First-principles data

CsEuMgF₆ [Imma, orthorhombic] by the Hubbard-I limit (on PBEsol, with multiplets scaled to measurement) → E_CT (VB → 4f) 4.53 eV, valency of the lanthanide ion within Hubbard-I 3
LiSi2B [P42/nmc], (101) surface by PBEsol → vacuum work function 3.83 eV
tausonite (STO) by r²SCAN → mean atomic volume 11.9 Å³ per atom [expt.: volume 11.85 Å³/atom (diffraction)]
YPtGe [I4₁md, tetragonal] by r²SCAN → bulk modulus B 123 GPa
AlRuVO₅ [P2₁/c, monoclinic] by r²SCAN+U → E_form -2.32 eV atom⁻¹
BeMn2TeF4 [P-4] by r²SCAN+U → crystallographic density D_x 3.18 g cm⁻³, decomposition energy (negative if stable) 118 meV atom⁻¹
NbMoFeRu₃ZnSn [P4/nmm, tetragonal] by PBEsol (remark: the magnetic order is undecided) → net spin moment 0.00 μ_B/atom
Na₂Cu₂F₇ [Imma, orthorhombic] by r²SCAN+U → bulk modulus B 67 GPa
GeAs₂S₅ [Pba2, orthorhombic] by r²SCAN+rVV10 → net spin moment 0.00 μ_B/atom
BiScO₄ [P2/c, monoclinic] by r²SCAN → mean atomic volume 12.6 Å³ per atom
LaScN₂ [C2/m, monoclinic] by r²SCAN → mean atomic volume 15.0 Å³ per atom
Ti₆CO₂ [P-31m, trigonal] by PBEsol+DMFT at 600 K with a fixed double counting → share of the density of states projected onto magnetic ions at the poorer gap edge in dynamical mean-field theory (0 if there is no gap or a wide band sets it) 0.00 %
CaYTiNbO6 [Cc], double counting: following, bands: pbesol, kelvin: 600 by PBEsol+DMFT at 600 K, paramagnetic → DMFT spectral gap in the paramagnetic state 0.0 eV, ratio of the DMFT effective mass to the band mass 2.21, DMFT electronic specific heat coefficient per formula unit 38.1 mJ/(mol K²), largest dynamically screened local magnetic moment along a single axis in the paramagnetic phase (DMFT) 0.76 Bohr magnetons, largest instantaneous local magnetic moment along one axis from DMFT 1.60 Bohr magnetons
MoCoPt2 [P21/m] by r²SCAN → E_form -0.19 eV atom⁻¹
V₂O₅ (vanadium(V) oxide) [P2₁/m, monoclinic] by r²SCAN+rVV10 → bulk modulus B 66 GPa [expt.: V2O5 (Pmmn): bulk modulus 50 GPa]
Hg₂ZnS₃ [P2₁2₁2₁, orthorhombic] by r²SCAN+rVV10 → crystallographic density D_x 6.73 g cm⁻³, decomposition energy (negative if stable) 105 meV atom⁻¹, cohesive energy per atom 2.45 eV atom⁻¹